Computed values

compound; space group; method; result; expt.
KS₄SiYb; P2₁; PBE0; calculated minimum direct energy gap 2.91 eV; -
rutile MgF2; P42/mnm; r2SCAN0; "rigidity modulus μ of the isotropic aggregate 57.8 GPa; polycrystalline Young's modulus E 148 GPa; polycrystalline Poisson's ratio ν 0.277; elastic modulus C11 151 GPa; elastic modulus C12 100 GPa; elastic modulus C13 68.4 GPa"; shear modulus = 54.31 GPa (rutile, single crystal, 298 K, Hill average from single-crystal constants, ultrasonic pulse), Young's modulus = 140 GPa (single crystal), Poisson's ratio = 0.269, C11 = 140.2 GPa (sellaite, single crystal), C12 = 88 GPa (single crystal), C13 = 62 GPa (single crystal)
YbAgGe; P-62m; rVV10; atomic volume 21.4 Å³/atom; volume = 19.81 Å³/atom (diffraction)
Ce₂O₃; P3̄m1; r2SCANh; E_form -3.76 eV atom⁻¹; formation enthalpy = -435 kcal/mol (298 K, combustion calorimetry)